According to r²SCAN, orthorhombic Ba2ZnS3 in Pnma has a shear modulus of 27 GPa and a Young's modulus of 68 GPa.

According to r2SCAN+U, orthorhombic manganese sesquioxide (Mn2O3) in Pbca has a net magnetic moment of 1.60 μB/atom.

According to r2SCAN+rVV10, tetragonal Ac2O2Te(103) in I4/mmm has an ionization energy of 3.65 eV.

At the r²SCAN level, the (110) surface of Ag2CdSiTeSe3 in Cm shows a surface energy of 0.34 J/m2.

According to r²SCAN, cubic TiSn6O8 in F-43m has a mean surface energy of the equilibrium shape of 0.33 J/m², a share of the equilibrium shape on its main form of face of 100 %, a flatness of the equilibrium shape of 1, an elongation of the equilibrium shape of 1, a sphericity of the equilibrium shape of 0.90 and a formation energy of a 5 nm particle of -1.662 eV per atom.

According to r²SCAN, rhombohedral Ti3Pt2Au2C2 in R-3m has a net magnetic moment of 0.00 μB/atom.

At the r2SCAN, against HSE06's band edges level, Ni incorporated on the Cu sublattice in monoclinic NaCuHgHfO4 in P2/m shows a defect's donor level, below the conduction-band bottom of 2.22 eV, a defect's acceptor level, above the valence-band top of 2.31 eV, a defect's deepest level, from the nearer band edge of 0.95 eV, a peak energy of the acceptor's emission of 1.63 eV and a defect's classical barrier to capture of 1.12 eV.

According to r²SCAN, Hf2Pt2AlSb in P-4m2 has a bulk modulus of 156 GPa.

At the RPBE level, trigonal Li7MgBi(0001) in P3m1 (remark: on the second side of (0001), nearest to Li) shows a barrier to splitting gaseous N2 in RPBE of 0.05 eV.

At the r²SCAN level, Zn2GeS4 in I-42m shows a net magnetic moment of 0.00 μB/atom.

Experiment gives NiMoO4 (C2/m) a formation enthalpy of -251.3 kcal/mol (298 K). According to r2SCAN+rVV10, wolframite-type NiMoO4 in P2/c has a formation energy of -1.88 eV/atom.

At the r²SCAN level, the (102) surface of Ca3YbS4 in Pmmm shows a surface energy of 0.54 J/m2.

Experiment gives Sr2IrO4 (I41/acd) a volume of 13.89 Å³/atom (diffraction). At the r²SCAN level, Sr2IrO4 in P-62m shows a volume of 13.6 Å³/atom.

At the HSE level, LiSb3O8 in P21/c shows a calculated least direct gap of 3.04 eV and a calculated band gap with spin-orbit coupling of 3.05 eV.

At the HSE level, monoclinic Tl3InTiGeO10 in P21/m shows a net magnetic moment of 0.00 μB/atom.

According to r2SCAN+rVV10, trigonal BiSc2O3F3 in P31m has a calculated band gap of 5.08 eV.

According to r2SCAN+rVV10, AgMgPS4 in Pna21 has a net magnetic moment of 0.00 μB/atom.

According to r2SCAN+rVV10, triclinic HgS8 in P1 (no spin) has a density of 3.32 g/cm³ and a cohesive energy of 2.73 eV/atom.

According to HSE, rhombohedral Al3VO6 in R-3 has a calculated band gap of 2.43 eV.

According to HSE, Tl3Y5O12 in P63mc has a net magnetic moment of 0.00 μB/atom.

At the HSE06, as a correction to r2SCAN+rVV10 level, orthorhombic PbHfO4(010) in Cmmm shows an ionisation energy by HSE06 of 8.58 eV and an electron affinity by HSE06 at the most stable face of 6.04 eV.

At the r2SCAN+rVV10 level, Bi4Cu4O4S5 in P2/m shows a density of 7.57 g/cm³, an energy above competing phases of 50 meV/atom, a cohesive energy of 3.88 eV/atom and a states at Fermi level of 0.04 per eV per atom.

According to GGA-PBEsol, Zr3Pd2N2 in R-3m has a bulk modulus of 183 GPa.

At the r2SCAN+rVV10 level, trigonal Ni6GaTe8Br3(0001) in P-3m1 shows a surface energy of 0.07 J/m2.